Computed values

## Pd5Te (space group C2/m)
DFT-r2SCAN results
shear modulus G: 25 GPa
Young's modulus E: 72 GPa

## NaAlGeO4 (space group I-4)
DFT-r2SCAN results
average volume per atom: 14.0 A^3/atom

## Zr2GeSeS4 (space group R3m)
DFT-r2SCAN results
average volume per atom: 24.8 A^3/atom

## AgGa7Se8 (space group P-3m1)
r2SCAN+rVV10 results
density: 5.14 g/cm3
energy above the convex hull of competing phases: 109 meV atom⁻¹
cohesive energy (E_coh): 3.41 eV per atom
DOS at EF: 0.12 per eV per atom

## BaZnGaO (space group P4/nmm)
DFT-r2SCAN results
magnetic moment: 0.00 μB/atom

## Lu2Mo3O12 (space group C2/c)
DFT-r2SCAN results
average volume per atom: 12.9 A^3/atom

## RaLa24As23 (space group I422)
DFT-r2SCAN results
formation enthalpy: -1.44 eV per atom

## Ni2AlSi (space group Fm-3m), (331) slab, spin polarisation off
DFT-r2SCAN results
specific surface energy: 1.55 J/m2

## CuAlS2 (space group Pna2_1), beryllium-for-aluminum substitution (BeAl)
a hydrogen-like model (on r2SCAN+rVV10's band mass) results
remark: a hydrogen-like estimate
dopant acceptor level above the VBM: 0.23 eV
min(ET − EV, EC − ET) for the deepest defect level: 0.23 eV

## Ba3AuO4 (space group Pmma), (001) slab
r2SCAN+rVV10 results
specific surface energy: 0.80 J/m2

## Cu24PbGe7 (space group Imm2)
DFT-r2SCAN results
shear modulus G: 47 GPa
Young's modulus E: 126 GPa

## Ag3In4O8 (space group R-3m)
DFT-r2SCAN results
formation enthalpy: -1.19 eV per atom

## NbW2C3 (space group P-62m), hydrogen interstitial defect (H_i)
DFT-r2SCAN results
H binding energy (one added atom): -0.05 eV
effective volume of one added hydrogen atom: 2.2 Å^3
change in total magnetic moment of the cell on adding one H atom: 0.00 Bohr magnetons

## OsTeS (space group P2_13)
r2SCAN+rVV10 results
magnetic moment: 0.00 μB/atom

## CaCu5-type LaNi5, (11-21) slab
DFT-r2SCAN results
specific surface energy: 1.81 J/m2

## Na2GeHTe3O12F (space group Cm)
DFT-r2SCAN results
magnetic moment: 0.00 μB/atom

## HfW2O6 (space group P2_1/c), (11-1) slab
DFT-r2SCAN results
WF: 4.95 eV

## Co2Ni8Ge (space group C2/m)
DFT-r2SCAN results
density: 9.25 g/cm3
energy above the convex hull of competing phases: 38 meV atom⁻¹
cohesive energy (E_coh): 4.65 eV per atom
DOS at EF: 0.93 per eV per atom

## V2AsSe (space group P-6m2)
DFT-r2SCAN results
shear modulus G: 62 GPa
Young's modulus E: 152 GPa

## La4O4NF (space group P2/m)
DFT-r2SCAN results
theoretical electronic band gap: 2.35 eV

## Mg2NiO4 (space group P4_122)
DFT-r2SCAN results
formation enthalpy: -2.11 eV per atom

## Ba2CuMgO2TeF (space group P4/nmm), (001) slab
r2SCAN+rVV10 results
IE (semilocal DFT): 1.16 eV
electron affinity χ from a semilocal functional: -0.31 eV

## Ti4Cd2C3 (space group P-3m1)
DFT-r2SCAN results
density: 6.21 g/cm3
energy above the convex hull of competing phases: -4 meV atom⁻¹
cohesive energy (E_coh): 5.61 eV per atom
DOS at EF: 0.23 per eV per atom

## W2Be3Si (space group R-3m)
DFT-r2SCAN results
average volume per atom: 10.9 A^3/atom

## CaTa2O6 (space group Pbcn)
DFT-HSE06 results
average volume per atom: 12.7 A^3/atom
expt.: CaTa2O6 (Pnma): volume = 12.41 Å³/atom (diffraction)

## TiV9O25 (space group P2_1/m)
r2SCAN+U results
average volume per atom: 12.5 A^3/atom

## Ba8O7(O2) (space group I4/mmm)
DFT-r2SCAN results
shear modulus G: 36 GPa
Young's modulus E: 94 GPa

## Zr3Pt4 (space group R-3), (3-2-12) slab
DFT-r2SCAN results
specific surface energy: 1.73 J/m2

## TaAsO5 (space group C2)
DD-r2SCANH with spin-orbit coupling results
Eg^dir − Eg (DD-r2SCANH): 0.03 eV

## Cu2S (space group P43212), (104) surface
DFT-r2SCAN results
specific surface energy: 0.48 J/m2

## Ac2Pd6Si (space group Pmmn), (110) slab
DFT (LDA) results
specific surface energy: 1.24 J/m2

## Ba3AlTe4Br (space group I4/mcm)
DFT-HSE06 results
theoretical electronic band gap: 2.68 eV